{"formula": "Mg2Y3Sn", "sg": "P-3m1", "xc": "PET-OMAD-S (machine-learned potential)", "V/N [Å³/atom]": 25.7}
{"formula": "Fr₂AsOCl₄F", "sg": "I4mm, No. 107", "xc": "DFT-PBEsol", "V/N [Å³/atom]": 28.5}
{"formula": "Ca2Ta2O7", "sg": "Cmcm", "case": "at 20 GPa", "experimental value": "Ca2Ta2O7 (Fd-3m) at ambient pressure: volume = 12.67 Å³/atom (diffraction)", "xc": "DFT-PBEsol", "V/N [Å³/atom]": 11.8}
{"formula": "Bi₃AsSe₆", "sg": "R3m, No. 160", "case": "biaxially strained by +2% in the (0001) plane", "xc": "SevenNet-0+D3(BJ) (machine-learned potential)", "V/N [Å³/atom]": 27.3}
{"formula": "CoGe", "sg": "Pnma, No. 62", "case": "biaxially strained by -3% in the (010) plane", "xc": "r2SCAN+rVV10+SOC", "V/N [Å³/atom]": 12.7}
{"formula": "CaBiS₂Br", "sg": "C2/m, No. 12", "case": "biaxially strained by +2% in the (010) plane", "xc": "DFT (r2SCAN)", "V/N [Å³/atom]": 28.5}
{"formula": "PdAu₂Zn₂", "sg": "R3̄m, No. 166", "case": "biaxially strained by -1% in the (0001) plane", "xc": "DFT (r2SCAN)", "V/N [Å³/atom]": 15.3}
{"formula": "NbMo₂SiC₄", "sg": "P3m1, No. 156", "xc": "DFT (r2SCAN)", "V/N [Å³/atom]": 12.3}
{"formula": "BiTeF", "sg": "P3m1, No. 156", "xc": "r2SCAN+rVV10", "V/N [Å³/atom]": 24.7}
{"formula": "K3Na6As2P", "sg": "Immm", "case": "+3% biaxial strain in the (010) plane", "xc": "hybrid DFT (HSE06)", "V/N [Å³/atom]": 25.4}
{"formula": "InPS₄", "sg": "I4̄, No. 82", "case": "+0.5% [001] uniaxial strain", "experimental value": "unstrained InPS4 (I-4): volume = 23.87 Å³/atom (diffraction)", "xc": "DFT (r2SCAN)", "V/N [Å³/atom]": 24.9}
{"formula": "Zr₂WTa₃", "sg": "R3̄m, No. 166", "xc": "r2SCAN+rVV10+SOC", "V/N [Å³/atom]": 19.6}
{"formula": "SrAuO₂", "sg": "C2/m, No. 12", "xc": "MACE-MPA-0+D3(BJ) (machine-learned potential)", "V/N [Å³/atom]": 15.8}
{"formula": "Hf₂CdC", "sg": "R3̄m, No. 166", "xc": "hybrid DFT (HSE06)", "V/N [Å³/atom]": 17.6}
{"formula": "PbTe", "sg": "P6₃/mmc, No. 194", "experimental value": "PbTe (Fm-3m): volume = 33.90 Å³/atom (diffraction)", "xc": "DFT-PBEsol", "V/N [Å³/atom]": 33.9}
{"formula": "InB₄N₅", "sg": "Imm2, No. 44", "case": "at p = 1.5 GPa", "xc": "DFT (r2SCAN)", "V/N [Å³/atom]": 7.3}
{"formula": "B19 AuCd", "sg": "Pmma", "experimental value": "volume = 18.27 Å³/atom (diffraction)", "xc": "DFT-PBEsol", "V/N [Å³/atom]": 18.2}
{"formula": "TiRh2In", "sg": "P4/mmm", "xc": "PET-MAD-S 1.6 (machine-learned potential)", "remark": "doubtful: it relaxed to a cell whose proportions differ from the given one's by over 8%", "V/N [Å³/atom]": 15.8}
{"formula": "HfZrMo₂Ge₂", "sg": "I4mm, No. 107", "xc": "hybrid DFT (HSE06)", "V/N [Å³/atom]": 17.4}
{"formula": "Pt₅AgSi", "sg": "P4/mmm, No. 123", "xc": "r2SCAN+SOC", "V/N [Å³/atom]": 15.6}
{"formula": "Ge₃SeS₅", "sg": "P3m1, No. 156", "xc": "rVV10", "V/N [Å³/atom]": 21.0}
{"formula": "Ta₅Mo", "sg": "Cmmm, No. 65", "xc": "HISS", "V/N [Å³/atom]": 17.6}
{"formula": "CaScTaAu₂", "sg": "I4̄m2, No. 119", "xc": "WC", "V/N [Å³/atom]": 22.5}
{"formula": "KAuICl", "sg": "R3m, No. 160", "xc": "SevenNet-0 (machine-learned potential)", "V/N [Å³/atom]": 46.0}